DFT results

Crystal & Space group & Case & experimental value & Functional & Remark & Highest phonon wavenumber at q = 0 (without LO–TO splitting) [cm⁻¹] \\
\hline
EuLa2Ga3 & P4/mmm & - & - & PET-OMat-S (machine-learned potential) & without LO-TO splitting & 119 \\
3R-tantalum disulfide & - & -2% biaxial strain in the (0001) plane & unstrained TaS2 (2H, P63/mmc): highest zone-centre phonon = 404 cm⁻¹ (single crystal, 300 K, Raman spectroscopy) & rev-vdW-DF2 & without LO-TO splitting & 405 \\
indium monosulfide & #194 & - & InS (Pnnm): highest zone-centre phonon = 317.6 cm⁻¹ (single crystal, 300 K, Raman scattering) & rVV10 & without LO-TO splitting & 277 \\
BaCu$_2$P$_4$ & #70 & - & - & r2SCAN & without LO-TO splitting & 453 \\
AuCu$_5$ & #189 & - & - & PET-OMat-S (machine-learned potential) & without LO-TO splitting & 220 \\
barium nitride hydride & #164 & - & - & vdW-DF2 & without LO-TO splitting & 655 \\
Cs$_2$Li$_2$TiTe$_4$ & #21 & - & - & MACE-MPA-0 (machine-learned potential) & without LO-TO splitting & 331 \\
cesium lead iodide & #140 & - & - & HSE06 & without LO-TO splitting & 112 \\
CrB-type yttrium monosilicide & #63 & +1.6% uniaxial strain along [100] & - & PET-OMat-S (machine-learned potential) & without LO-TO splitting & 339 \\
SnSi3Ge6 & Cm & at 2 GPa & - & HSE06 & without LO-TO splitting & 418 \\
Mg3Au4Al & P4/mmm & - & - & PBEsol & without LO-TO splitting & 276 \\
IrNi & #221 & - & - & MACE-MPA-0 (machine-learned potential) & without LO-TO splitting & 209 \\
SrScZn$_2$Ga$_2$ & #164 & on the lattice of SrYZn2Ga2 & - & r2SCAN & without LO-TO splitting & 203 \\
beta-WB & Cmcm & +1% uniaxial strain along [001] & - & optB88-vdW & without LO-TO splitting & 600 \\
Ag$_2$ZnSn & #65 & - & - & BEEF-vdW & without LO-TO splitting & 139 \\
ordered Sn$_{0.125}$Si$_{0.375}$Ge$_{0.5}$ & #160 & - & - & PET-OMAD-S (machine-learned potential) & without LO-TO splitting & 388 \\
LiZnSO$_4$F & #15 & - & - & HSE06 & without LO-TO splitting & 1193 \\
Hg3SSe2 & P3m1 & -1.6% uniaxial strain along [11-20] & - & Stillinger-Weber (force field) & without LO-TO splitting & 340 \\
ordered Cd$_{0.2}$Hg$_{0.8}$Te & #160 & - & Cd0.2Hg0.8Te (alloy, F-43m): highest zone-centre phonon = 154.2 cm⁻¹ (film, 30 K, far-infrared reflectivity) & PBEsol & without LO-TO splitting & 148 \\
W$_3$Te$_4$ & #176 & -3% uniaxial strain along [1-100] & - & PET-OMat-S (machine-learned potential) & without LO-TO splitting & 201 \\
SnMgSe2 & P63mc & - & - & LDA & doubtful: the differences between the cells may be largely numerical noise or rounding; without LO-TO splitting & 323 \\
delta-tungsten mononitride & #187 & +1.8% shear strain between [1-100] and [11-20] & - & PBEsol & without LO-TO splitting & 482 \\
Fe3Si & Fm-3m & - & - & AM05 & without LO-TO splitting & 359 \\
ordered ZnS$_{0.75}$Te$_{0.25}$ & #160 & -4.5% uniaxial strain along [0001] & - & Stillinger-Weber (force field) & without LO-TO splitting & 485 \\